Calculated properties

tetragonal ZrHf₂W (#123)
functional: vdW-DF-cx
D(E) averaged from about 0.2 eV below to about 0.2 eV above E_F: 1.423 states/eV per atom
average electron speed at the Fermi level: 3.802 10⁵ m/s

tetragonal Mg₄Mn₄SnSi₂Ge (#107)
functional: PBEsol
net spin moment: 0.6 μB per atom

orthorhombic B₃Sb₂P (#36)
functional: r2SCAN+D3(BJ)
remark: doubtful
ε(0): 11

BiF3 (Cmcm)
functional: r2SCAN
average electronic part of the relative permittivity: 3.404
orientationally averaged refractive index in the long-wavelength limit: 1.845
observed: BiF3 (phase not stated): refractive index = 1.74 (at 589 nm)

tetragonal BaMg₂As₂ (#139)
functional: OFR2
mean atomic volume: 25 Å3/atom

Ti3Al (P63/mmc)
functional: PBEsol
bulk modulus K: 122 GPa
observed: bulk modulus = 113 GPa

ZnCdSe2 (Cm), at 1 GPa
functional: r2SCAN
mean atomic volume: 25 Å3/atom

monoclinic Mo₃Ag (#10)
functional: EAM (force field)
G_VRH: 88.56 GPa
VRH-averaged elastic modulus E: 229.3 GPa
ν_H: 0.294
polycrystalline longitudinal sound velocity: 5.508 km s⁻¹
v_t (polycrystal): 2.974 km s⁻¹
Θ_D (elastic): 388.9 K

orthorhombic Cd₃BeSeTe₃ (#25), in the unit cell of Hg₃BeSeTe₃
functional: r2SCAN
remark: without LO-TO splitting
highest phonon wavenumber at q = 0 (without LO–TO splitting): 430 cm-1

trigonal CdZnSSe (#156), -2.4% (0001) biaxial strain
functional: SCAN0
computed band gap: 3.1 eV
observed: Cd0.5Zn0.5S0.5Se0.5 (wurtzite, P63mc): band gap = 2.45 eV (film, 300 K, optical transmission)

tetragonal MgZn₂SSe₂ (#119)
functional: mBEEF
m_h* (harmonic average over directions): 0.447 mₑ

Ca4AsBiO (I4mm)
functional: PBEsol
remark: doubtful
ε(0): 21